ScHfTi2C4 (space group P2/m)
functional: PBEsol+DMFT
computed band-gap energy: 0.00 eV

TeSe₂ (space group R3̄m), uniaxially strained by +1% along [11̄00]
functional: r²SCANh
remark: doubtful
computed band-gap energy: 0.47 eV

CuLi₅O₂Te (space group P4/mmm)
functional: r2SCAN
computed band-gap energy: 1.88 eV

ordered Mg₀.₇₅Zn₀.₂₅S (space group P4/mmm)
functional: AM05
computed band-gap energy: 1.10 eV

BaO (space group P63/m)
functional: r2SCAN
computed band-gap energy: 1.60 eV
experiment: BaO (Fm-3m): band gap 4.2 eV (single crystal)

GaAlN2 (space group Pmn21)
functional: r²SCAN+D3(BJ)
computed band-gap energy: 3.44 eV

Ga2AlN3 (space group I-4m2), at 10 GPa
functional: B3LYP
computed band-gap energy: 4.57 eV
experiment: Ga2AlN3 (alloy, P63mc): band gap 4.09 eV (film, photoluminescence peak)

YTiIrZn (space group F-43m)
functional: LDA
computed band-gap energy: 0.00 eV

Ca2AgAu (space group Amm2)
functional: rev-vdW-DF2
computed band-gap energy: 0.00 eV

MgPtSi (space group F-43m)
functional: WC
computed band-gap energy: 0.00 eV
experiment: MgPtSi (phase not stated): band gap 0 eV (a metal, no gap)

pyrochlore Sc2Si2O7 (space group Fd-3m), at 4 GPa
functional: MS0
computed band-gap energy: 4.62 eV

Al₂InPSb₂ (space group P3m1)
functional: HSE06
computed band-gap energy: 0.32 eV

Au₈Mn₃Ti (space group Immm)
functional: r2SCAN
computed band-gap energy: 0.00 eV

Sr2CaRuS6 (space group I4/m)
functional: PBEsol
computed band-gap energy: 0.00 eV

PbMg₂GeN₄ (space group Pmn2₁)
functional: HSE06
computed band-gap energy: 1.82 eV

AuZr₂ (space group I4/mcm)
functional: HSE06
computed band-gap energy: 0.00 eV

Lu₂O₂Te (space group P3̄m1)
functional: r2SCAN
computed band-gap energy: 0.68 eV

ordered Mg₀.₅Zn₀.₅Y₂O₄ (space group F4̄3m)
functional: HSE06
computed band-gap energy: 4.80 eV

PdCu₂Ir₂ (space group C2/m)
functional: OFR2
computed band-gap energy: 0.00 eV

Zn₃SnMgO₅ (space group Imm2)
functional: HISS
remark: doubtful
computed band-gap energy: 0.77 eV

Mg2Cd2HgTe5 (space group Imm2)
functional: LDA
computed band-gap energy: 0.77 eV

CuNiCa (space group Imma)
functional: PBEsol
computed band-gap energy: 0.00 eV

OII-hafnia, (001) in-plane biaxial strain of -1.2%
functional: HSE06
computed band-gap energy: 4.98 eV
experiment: unstrained HfO2 (monoclinic, P21/c): band gap 5.7 eV

C2INO (space group P-1)
functional: HSE06+D3
computed band-gap energy: 3.53 eV